Simulation summary

According to r²SCAN, zinc-blende MnP has a formation energy of -0.21 eV atom⁻¹. Measurements on MnP (Pnma) find a formation enthalpy of -27 kcal/mol, or -0.585 eV/atom (298 K).

At the r²SCAN level, Cr1 Ta1 Ti1 in #156 shows a total magnetic moment per atom of 0.02 μB per atom.

According to r²SCAN, Co3B2 in P4/mbm has a largest atom-resolved magnetic moment of 1.60 μ_B, a saturation magnetization of 1.13 T, a magnitude of the spin polarization at the Fermi level of 51 % and a lowest energy among non-FM spin configurations, referenced to FM of 52 meV per magnetic atom.

According to r²SCAN+U, In2 O3 in #148 (non-spin-polarized) has a cell volume per atom of 13.2 Å3/atom. In the lab, In2 O3 (R-3c) shows a volume of 12.61 Å³/atom (diffraction).

According to HSE06, MgOs2O6 in Pnn2 has a largest atom-resolved magnetic moment of 1.46 μ_B and a saturation magnetization of 0.68 T.

At the r²SCAN level, Bi1 Cu8 in #14 shows a ρ_calc of 9.36 g/cm3, an energy relative to competing phases of 21 meV per atom, a crystal binding energy relative to isolated atoms of 3.69 eV atom⁻¹ and a DOS at E_F of 0.28 per eV per atom.

According to r²SCAN, B4 Ir8 Mn3 Pt1 in #160 has a bulk modulus B of 257 GPa.

According to r²SCAN, Cu1 Hf1 O3 in #7 has a total magnetic moment per atom of 0.00 μB per atom.

According to r²SCAN, Cu1 Mo1 Ni2 in #12 has a computed band gap of 0.00 eV.

According to r²SCAN+rVV10, Mg1 O4 Sn1 Zr1 in #12 has a formation energy of -2.79 eV atom⁻¹.

At the r²SCAN+U level, La1 N1 Ni2 O5 in #1 shows a ρ_calc of 5.16 g/cm3 and an energy relative to competing phases of 64 meV per atom.

At the r²SCAN level, In2RuO6 in R-3m shows a ρ_calc of 6.60 g/cm3, an energy relative to competing phases of 271 meV per atom and a crystal binding energy relative to isolated atoms of 4.29 eV atom⁻¹.